Calculated properties

rhodochrosite (MnCO3) (space group R-3c), -1.5% biaxial strain in the (10-10) plane, other dimensions held by DFT (PBE) -> me* 1.51 m₀
TiW₂NbO₈ (space group Pmmm, orthorhombic) by DFT (PBEsol) -> density of states N(E) averaged over approximately EF ± 0.4 eV 0.465 states/eV per atom
hexagonal cadmium telluride, initialized in the wurtzite phase by r2SCAN meta-GGA -> compression modulus 40 GPa; vs observed: CdTe (F-43m): bulk modulus = 42.9 GPa
4H-silicon carbide (space group P6₃mc, hexagonal), +2.4% [11̄00] uniaxial strain by HSE06 hybrid DFT -> calculated direct gap Eg,dir 4.304 eV; vs observed: unstrained SiC (3C, F-43m): smallest direct gap = 6.0 eV (298 K)
CoNi2Cu (space group P3m1) by MACE-MPA-0 (machine-learned potential) -> elastic stiffness coefficient c44 56.94 GPa, νH 0.314, longitudinal wave velocity of the polycrystalline aggregate 5.576 km s⁻¹, transverse elastic wave velocity in the polycrystal 2.901 km s⁻¹, Debye temperature derived from elastic moduli 432.9 K
InGaO₃ (space group Cm, monoclinic) by SevenNet-0 (machine-learned potential) -> average volume per atom 15.9 Å3/atom; vs observed: InGaO3 (P63/mmc): volume = 11.42 Å³/atom (diffraction)
Ta₆AuPd (space group Pm3̄, cubic) by SevenNet-l3i5 (machine-learned potential) -> polycrystalline shear modulus in the Voigt-Reuss-Hill approximation 37.30 GPa, Young's modulus E in the Hill approximation 105.5 GPa, elastic stiffness coefficient c11 311.9 GPa, elastic stiffness coefficient c12 149.5 GPa, elastic stiffness coefficient c44 20.82 GPa
NbMoN₂ (space group P6̄m2, hexagonal), under an applied pressure of 2.5 GPa by r2SCAN meta-GGA -> density of states N(E) averaged over approximately EF ± 0.2 eV 0.382 states/eV per atom
indium(III) antimonide (InSb) (space group P6₃/mmc, hexagonal) by WC -> density of states N(E) averaged over approximately EF ± 0.4 eV 0.569 states/eV per atom
NaLiAsPN₄ (space group I4̄, tetragonal) by DFT (PBEsol) -> average volume per atom 10.9 Å3/atom
ordered Ga₀.₅Al₀.₅N (space group R3m, rhombohedral), +0.75% [112̄0] uniaxial strain by PBE0@PBE -> calculated direct gap Eg,dir 4.614 eV
GaSb₃Se₄Te₂ (space group R3m, rhombohedral), in the unit cell of ScSb₃Se₄Te₂ by PBE+D3(BJ) -> mean distance to the closest neighbouring atom 2.849 Å, mean distance between the gallium site and the 6 closest atoms 2.735 Å
AlSb (space group Cmcm), +3% uniaxial strain along [010], other dimensions held by PET-OMat-S (machine-learned potential) (remark: without LO-TO splitting) -> maximum zone-center phonon frequency (no LO-TO splitting) 231 1/cm; vs observed: unstrained AlSb (F-43m): highest zone-centre phonon = 319 cm⁻¹ (infrared reststrahlen reflectivity)
ZnMnTe₂ (space group Pmmm, orthorhombic) by DFT-LDA -> density of states N(E) averaged over approximately EF ± 0.4 eV 0.433 states/eV per atom, largest on-site spin moment 3.694 μ_B
TaW₃Mo₂N₆ (space group P3m1, trigonal), +1.6% isotropic strain within the (0001) plane by PET-OMat-S (machine-learned potential) -> strain energy 8.652 meV per atom, mean biaxial stress (tension positive) 8.201 GPa
MgHgS2 (space group R3m) by DFT-LDA (remark: doubtful: the gap is so narrow that the bands may be crossed or inverted) -> calculated band gap 0.08 eV
beta-In2Se3 (space group R-3m) by PBE+D3(BJ) -> elastic stiffness coefficient c44 15.44 GPa
BiSmCuO₄ (space group I4mm, tetragonal) by DFT (PBE) -> average volume per atom 14.0 Å3/atom
YCd₃ (space group Fm3̄m, cubic) by PW91 -> elastic stiffness coefficient c44 34.67 GPa, νH 0.337, longitudinal wave velocity of the polycrystalline aggregate 3.400 km s⁻¹, transverse elastic wave velocity in the polycrystal 1.685 km s⁻¹, Debye temperature derived from elastic moduli 197.4 K
SnSrTa2O6 (space group P4/mmm) by r2SCAN meta-GGA -> density of states N(E) averaged over approximately EF ± 0.2 eV 0.391 states/eV per atom
Cu4ICl3 (space group P-43m), -1% biaxial strain in the (111) plane by r2SCAN meta-GGA -> average volume per atom 20.9 Å3/atom
RhCo3Ni4Al8 (space group P4/mmm) by DFT-LDA (remark: without LO-TO splitting) -> maximum zone-center phonon frequency (no LO-TO splitting) 405 1/cm
NaLaTi2O6 (space group I-42m), +2.4% biaxial strain in the (001) plane by DFT (PBEsol) -> unit cell dimension a 5.535 Å, cell length c 7.678 Å, density 4.993 g/cm3, mean distance to the closest neighbouring atom 2.065 Å, shortest center-to-vertex distance in the La coordination polyhedron 2.484 Å, d_max from La to its first coordination shell 2.767 Å
ordered Cd₀.₅Hg₀.₅S (space group Pmm2, orthorhombic), -3% isotropic strain within the (100) plane by DFT (PBE) -> unit cell dimension a 4.351 Å, lattice parameter b 4.097 Å, cell length c 17.32 Å, density 6.084 g/cm3, mean distance to the closest neighbouring atom 2.554 Å, shortest center-to-vertex distance in the Cd coordination polyhedron 2.541 Å
TeMoO6 (space group P21/m) by DFT-LDA (remark: doubtful) -> density of states N(E) averaged over approximately EF ± 0.4 eV 0.152 states/eV per atom
Mn6IrPt (space group P-6m2), +1% biaxial strain in the (0001) plane by r2SCAN meta-GGA -> DOS at the Fermi level 0.843 states/eV per atom
NaAg₂PS₄ (space group I4̄2m, tetragonal), -1.2% [001] uniaxial strain by DFT-LDA -> average volume per atom 20.8 Å3/atom
AlCu (space group R3̄m, rhombohedral), +2.4% [0001] uniaxial strain by DFT (PBEsol) -> density of states N(E) averaged over approximately EF ± 0.2 eV 0.304 states/eV per atom, avg. Fermi velocity vF 9.363 10⁵ m/s, strain energy 5.232 meV per atom, σ (uniaxial, tension positive) 5.354 GPa
In₂B₃N₃P₂ (space group Cm, monoclinic), under an applied pressure of 5 GPa by DFT (PBE) -> average volume per atom 11.5 Å3/atom
ordered Si₀.₅Ge₀.₂₅Sn₀.₂₅ (space group P3m1, trigonal), +3% biaxial strain parallel to (0001), zero out-of-plane strain by GFN1-xTB (tight binding) (remark: without LO-TO splitting) -> maximum zone-center phonon frequency (no LO-TO splitting) 351 1/cm
Hf₂MoN₃ (space group Immm, orthorhombic), under an applied pressure of 12 GPa by DFT (PBE) -> density of states N(E) averaged over approximately EF ± 0.2 eV 0.361 states/eV per atom
ordered SbAsSe₁.₅Te₁.₅ (space group Pm, monoclinic) by PBE+D3(BJ) -> unit cell dimension a 11.47 Å, lattice parameter b 3.984 Å, cell length c 12.08 Å, density 6.096 g/cm3, mean distance to the closest neighbouring atom 2.677 Å, lattice angle β of the conventional cell 90.81 degrees